{"formula": "ordered Ge0.75Sn0.25O", "case": "ultrathin sheet", "xc": "DFT-PBE", "remark": "doubtful", "ionisation energy [eV]": 5.34}
{"formula": "orthorhombic Lu3Cr2Si3", "sg": "#63", "xc": "DFT-PBE", "magnetization M [Bohr magnetons per atom]": 0.55}
{"formula": "orthorhombic Na5LiS6", "sg": "#38", "case": "-1.5% biaxial strain in the (001) plane", "xc": "HSE06@PBE", "calculated minimum direct energy gap [eV]": 2.746}
{"formula": "tetragonal BaSrOSe", "sg": "#123", "case": "at 4 GPa", "xc": "DFT-PBE", "lattice parameter a [Å]": 4.089, "c [Å]": 6.130, "crystallographic density Dx [g/cm3]": 5.182, "average nearest-neighbor distance [Å]": 2.892, "min. O–1NN distance [Å]": 2.892, "longest O bond length in the first coordination shell [Å]": 3.065}
{"formula": "ordered SbTa0.5Nb0.5Te4", "case": "ultrathin sheet", "xc": "DFT-PBEsol", "remark": "doubtful", "work function [eV]": 4.36}
{"formula": "rhombohedral ordered Sn0.2Si0.8C", "sg": "#160", "case": "+1% biaxial strain in the (10-10) plane", "xc": "PET-OMat-S (machine-learned potential)", "cell volume per atom [Å^3/atom]": 11.8}
{"formula": "tetragonal ordered Hf0.5Zr0.5In3", "sg": "#107", "xc": "DFT-PBEsol", "crystallographic density Dx [g/cm3]": 9.209, "average nearest-neighbor distance [Å]": 3.028, "lattice parameter a [Å]": 4.282, "c [Å]": 18.86, "In-site bond length averaged over the 12 nearest neighbours [Å]": 3.132}
{"formula": "orthorhombic GeSnO3", "sg": "#38", "xc": "GW (G0W0@PBE)", "calculated band gap Eg [eV]": 2.27}
{"formula": "trigonal In2GaP3", "sg": "#156", "xc": "GFN1-xTB (tight binding)", "cell volume per atom [Å^3/atom]": 24.9}
{"formula": "tetragonal HfNbN2", "sg": "#123", "xc": "RPBE", "enthalpy of formation [eV/atom]": -1.36}
{"formula": "Ca2H3AsO6", "sg": "P-62m", "xc": "DFT (r2SCAN)", "remark": "doubtful: the cell is unstable against strain in DFT", "elastic modulus C11 [GPa]": 104.0, "elastic modulus C12 [GPa]": 84.26, "elastic modulus C13 [GPa]": 31.62, "elastic modulus C33 [GPa]": 111.0}
{"formula": "rhombohedral TiTaCo3Al3", "sg": "#166", "xc": "DFT-PBEsol", "cell volume per atom [Å^3/atom]": 13.2}
{"formula": "monoclinic ordered NbW0.75Mo0.25", "sg": "#6", "case": "-3% biaxial strain in the (001) plane", "xc": "optB88-vdW", "near-Fermi-level density of states (DOS, window half-width ≈ 0.2 eV) [states/eV per atom]": 0.566}
{"formula": "CrPdOSe", "sg": "Cm", "case": "+3.38% shear strain between [010] and [100]", "xc": "DFT (LDA)", "magnetization M [Bohr magnetons per atom]": 0.00}
{"formula": "tetragonal RuFe2Pd", "sg": "#123", "case": "at 4 GPa", "xc": "DFT (r2SCAN)", "remark": "doubtful", "near-Fermi-level density of states (DOS, window half-width ≈ 0.4 eV) [states/eV per atom]": 0.701, "highest spin moment of any atom [μ_B]": 3.384}
{"formula": "AuBi", "sg": "P4/mmm", "xc": "DFT-PBE", "near-Fermi-level density of states (DOS, window half-width ≈ 0.4 eV) [states/eV per atom]": 0.423, "Drude ħω_p (rms average over x, y and z) [eV]": 8.614, "ωp (basal plane) [eV]": 8.651, "unscreened plasma frequency along c [eV]": 8.540, "orientation-averaged ρλ product [10⁻¹⁶ Ω m²]": 8.719, "bulk resistivity × MFP, basal plane [10⁻¹⁶ Ω m²]": 8.604}
{"formula": "monoclinic LiAu7O4", "sg": "#12", "xc": "DFT (r2SCAN)", "effective mass of electrons [m0]": 1.50}
{"formula": "orthorhombic SrPbNd4O8", "sg": "#38", "case": "+3% biaxial strain in the (010) plane", "xc": "DFT-PBE", "calculated band gap Eg [eV]": 0.56}
{"formula": "trigonal ordered Sn0.25Si0.75O2", "sg": "#156", "xc": "r2SCAN+rVV10", "calculated band gap Eg [eV]": 3.84}
{"formula": "hexagonal WO3", "sg": "P6/mmm", "case": "+3% uniaxial strain along [1-100]", "observed": "WO3 (P6/mmm): band gap = 2.81 eV (nanostructure, UV-vis diffuse reflectance)", "xc": "DFT-PBEsol", "calculated band gap Eg [eV]": 0.54}
{"formula": "purple gold (AuAl2)", "xc": "PBEsol+D3(BJ)", "bulk modulus B0 [GPa]": 125}
{"formula": "orthorhombic ordered InP0.75As0.25", "sg": "#38", "case": "-2% uniaxial strain along [001]", "xc": "HSE06@PBE", "calculated band gap Eg [eV]": 0.99}
{"formula": "tetragonal Pb3ZrTi2O9", "sg": "#99", "xc": "SevenNet-0 (machine-learned potential)", "G_Hill [GPa]": 31.96, "isotropic Young's modulus in the Voigt–Reuss–Hill (VRH) scheme [GPa]": 81.23, "elastic modulus C11 [GPa]": 179.9, "elastic modulus C12 [GPa]": 78.28, "elastic modulus C13 [GPa]": 53.63, "elastic modulus C33 [GPa]": 37.34}
{"formula": "BaCu2S2", "sg": "I4/mmm", "xc": "DFT-PBEsol", "remark": "without LO-TO splitting", "highest-frequency Γ mode without LO–TO splitting [cm-1]": 301}
{"formula": "monoclinic Ba2SrTi3O9", "sg": "#8", "case": "+1.5% biaxial strain in the (001) plane", "xc": "DFT-PBEsol", "calculated minimum direct energy gap [eV]": 2.570}
{"formula": "cubic Al3Co", "sg": "#221", "xc": "DFT-PBEsol", "VRH Poisson's ratio": 0.293, "longitudinal wave speed cL in a polycrystal [km/s]": 7.170, "transverse sound velocity vt of the polycrystalline aggregate [km/s]": 3.881, "Debye temperature from elastic constants [K]": 544.7}
{"formula": "orthorhombic Mo5Cr2", "sg": "#69", "case": "+2% biaxial strain in the (001) plane", "xc": "DFT-PBE", "near-Fermi-level density of states (DOS, window half-width ≈ 0.2 eV) [states/eV per atom]": 0.752}
{"formula": "trigonal Ga6NP3Sb2", "sg": "#156", "xc": "DFT-PBE", "remark": "doubtful", "near-Fermi-level density of states (DOS, window half-width ≈ 0.4 eV) [states/eV per atom]": 0.085}
{"formula": "Ruddlesden-Popper Sr2ZrO4", "sg": "#139", "case": "-4.5% biaxial strain in the (001) plane", "xc": "PET-OMat-S (machine-learned potential)", "cell volume per atom [Å^3/atom]": 14.8}
{"formula": "tetragonal Na3VO4", "sg": "#121", "case": "+2.4% biaxial strain in the (001) plane", "xc": "SevenNet-l3i5 (machine-learned potential)", "cell volume per atom [Å^3/atom]": 15.7}
{"formula": "W3Mo", "sg": "C2/m", "case": "R-3m order", "xc": "PBE+SOC", "remark": "doubtful: it includes the strain energy of another functional's geometry", "energy relative to the P2/m ordering [meV atom⁻¹]": -0.495}
{"formula": "monoclinic ordered W0.25Mo0.75O3", "sg": "#6", "xc": "rev-vdW-DF2", "effective mass of electrons [m0]": 0.95}